Computed values

Calculations on In3P2As (#9) with PBEsol+D3(BJ) (remark: doubtful: the gap is so narrow that the bands may be inverted) yield a direction-averaged hole mass mh (harmonic mean) of 0.057 m₀.
Calculations on VTiGe2 (#65) with vdW-DF-C09 yield a formation energy per atom of -0.31 eV atom⁻¹.
Calculations on MoVS4 (#187) ((0001) biaxial strain, ε = -1.2%) with PBE+D3(BJ) yield a DOS within ~0.2 eV of EF of 0.330 states/eV per atom, a DOS spin polarization near EF of -27.98 %, a max. atomic spin moment ms of 0.557 Bohr magnetons, an energy relative to the unstrained structure of 3.854 meV atom⁻¹ and a mean in-plane stress σ∥ (positive = tensile) of -3.112 GPa.
Calculations on antiperovskite Sc3BIn (#221) with DFT (PBE) (remark: without LO-TO splitting) yield a highest optical phonon frequency at Γ of 442 cm⁻¹.
With MACE-MPA-0 (machine-learned potential), we obtain for InBe4Au3 (R3) a lowest zone-center optical phonon frequency (negative if imaginary) of 60.94 cm⁻¹.
Experimentally, LaLuO3 (Pnma) has an optical gap of 5.6 eV (at an unstated temperature, on a single crystal). With HSE06@PBE, we obtain for LaLuO3 (P3m1) (-0.75% uniaxial strain along [11-20]) (remark: doubtful: the k-points may have missed a band edge, or a crossing of bands) a calculated direct band gap of 6.347 eV.
With DFT (PBE), we obtain for Mg2Cd6S3Se5 (Cm) (+1% biaxial strain in the (001) plane) a V/N of 27.9 Å3/atom.
Calculations on TiVO4 (#30) ((100) in-plane biaxial strain of -3.6%, no out-of-plane cell relaxation) with DFT (PBEsol) yield a calculated bandgap energy of 0.00 eV.